Q: What does r2SCAN + spin-orbit coupling give for ZrFe10B3 (Fm-3m)?
A: The μ₀M_spin is 1.73 T.

Q: What does r2SCAN + spin-orbit coupling give for CaCr2Al20 (Fd-3m)?
A: The μ₀M_spin is 0.10 T.

Q: What does r2SCAN + spin-orbit coupling give for Ti4MnGa3 (Pmm2)?
A: The μ₀M_spin is 0.16 T.

Task: estimate the r2SCAN + spin-orbit coupling result for Y2Co3Al (R-3m).
Answer: μ₀M_spin 0.46 T

In the lab, MnCoRhSb (alloy, F-43m) shows a saturation moment per atom of 1.375 μB (5 K, SQUID magnetometry).
Task: estimate the r2SCAN + spin-orbit coupling result for MnCoRhSb (F-43m).
Answer: μ₀M_spin 1.19 T

Task: estimate the r2SCAN + spin-orbit coupling result for K4ReO5 (I4).
Answer: μ₀M_spin 0.07 T

Q: What does r2SCAN + spin-orbit coupling give for VFe3Ni4 (I4/mmm)?
A: The μ₀M_spin is 1.16 T.

In the lab, FeNi2 (alloy, Fm-3m) shows a saturation moment per atom of 1.444 μB (2 K, SQUID).
Q: What does r2SCAN + spin-orbit coupling give for FeNi2 (C2/m)?
A: The μ₀M_spin is 1.55 T.

Experiment gives Fe1.5Ge (alloy, Ni2In type, P63/mmc) a saturation moment per atom of 0.84 μB.
Task: estimate the r2SCAN + spin-orbit coupling result for Fe3Ge2 (P-6m2).
Answer: μ₀M_spin 1.18 T

Q: What does r2SCAN + spin-orbit coupling give for FeZn7 (Fm-3m)?
A: The μ₀M_spin is 0.25 T.

Q: What does r2SCAN + spin-orbit coupling give for Cr2FeAl (F-43m)?
A: The μ₀M_spin is 0.23 T.

Q: What does r2SCAN + spin-orbit coupling give for K4Mg3VF12 (Im-3m)?
A: The μ₀M_spin is 0.13 T.

Q: What does r2SCAN + spin-orbit coupling give for Fe15Ni (Pm-3m)?
A: The μ₀M_spin is 2.53 T.

Measurements on Fe0.75Rh0.25 (alloy) find a saturation moment per atom of 2.39 μB (0 K).
Task: estimate the r2SCAN + spin-orbit coupling result for Fe3Rh (P4/mmm).
Answer: μ₀M_spin 2.23 T

Task: estimate the r2SCAN + spin-orbit coupling result for Y2Fe12Co5 (R-3m).
Answer: μ₀M_spin 1.80 T

Measurements on MnGa (L1_0, P4/mmm) find a saturation magnetisation of 0.78 T.
Task: estimate the r2SCAN + spin-orbit coupling result for MnGa (I41/amd).
Answer: μ₀M_spin 1.28 T

In the lab, Co2CrGa (Fm-3m) shows a saturation moment per atom of 0.752 μB (spontaneous moment from magnetization).
Task: estimate the r2SCAN + spin-orbit coupling result for Co2CrGa (Fm-3m).
Answer: μ₀M_spin 0.79 T

Task: estimate the r2SCAN + spin-orbit coupling result for Mg2MnCr3S8 (R-3m).
Answer: μ₀M_spin 0.57 T

Q: What does r2SCAN + spin-orbit coupling give for cubic antiperovskite Mn3AgN?
A: The μ₀M_spin is 1.96 T.

Q: What does r2SCAN + spin-orbit coupling give for EuZr(BO3)2 (R-3)?
A: The μ₀M_spin is 0.67 T.

Q: What does r2SCAN + spin-orbit coupling give for MnGaCr4S8 (F-43m)?
A: The μ₀M_spin is 0.34 T.

Task: estimate the r2SCAN + spin-orbit coupling result for NiAsS (P213).
Answer: μ₀M_spin 0.09 T

Q: What does r2SCAN + spin-orbit coupling give for Fr2RbRuF6 (Fm-3m)?
A: The μ₀M_spin is 0.06 T.

Q: What does r2SCAN + spin-orbit coupling give for Fe3Zn2 (P-1)?
A: The μ₀M_spin is 1.45 T.